Calculated properties

crystal & symmetry & theory & volume [Å³/atom] & experimental value \\
\hline
BeHfSn & P-6m2 & optB86b-vdW & 17.4 & - \\
Cu2Te4TiZn & I-4 & r2SCAN meta-GGA & 27.5 & - \\
MoO6Sr3 & P21/c & r2SCAN meta-GGA & 14.7 & - \\
Cl4CsGa2LiSe2 & P1 & HSE06 hybrid DFT & 29.9 & - \\
BaNdMgTaO6 & P21 & r2SCAN meta-GGA & 13.0 & - \\
N2WZn & P63mc & HSE06 hybrid DFT & 10.5 & - \\
S3SiZn & C2221 & r2SCAN+rVV10 & 20.6 & - \\
cubic HfO8W2 & - & r2SCAN meta-GGA & 17.5 & - \\
beta-MnS & F-43m & r2SCAN+rVV10 & 21.0 & volume = 21.95 Å³/atom (diffraction) \\
Cd4TeS3 & P3m1 & r2SCAN meta-GGA & 27.6 & - \\
Sc3Ni2Si7 & Cmmm & GGA-PBEsol & 14.7 & - \\
O8Ti3Zr & I-42d & HSE06+D3 & 11.8 & - \\
BiCsSb & Fmmm & r2SCAN+rVV10 & 50.6 & - \\
Cr3Si4 & I4/mmm & r2SCAN meta-GGA & 11.6 & - \\
Lu2O3 & Amm2 & PBE0 & 16.3 & Lu2O3 (I213): volume = 14.02 Å³/atom (diffraction) \\
GaSbSi & P41212 & r2SCANh & 26.1 & - \\
Mg3S4V & P4/mmm & r2SCAN+rVV10 & 17.1 & - \\
KLuO2 & R-3m & r2SCAN meta-GGA & 15.2 & - \\
HfSnTa2 & P42/mmc & r2SCAN meta-GGA & 19.4 & - \\
InO4V & I41/amd & r2SCAN meta-GGA & 12.2 & InO4V (Cmcm): volume = 13.53 Å³/atom (diffraction) \\
Ni8Pd & I4/mmm & r2SCAN meta-GGA & 11.1 & - \\
Bi3O13PbSi3Y & P63 & r2SCAN meta-GGA & 13.8 & - \\
CuGa2Li4 & R-3m & r2SCAN meta-GGA & 14.2 & - \\
AgAuO5Zn3 & Cm & HSE06 hybrid DFT & 13.2 & - \\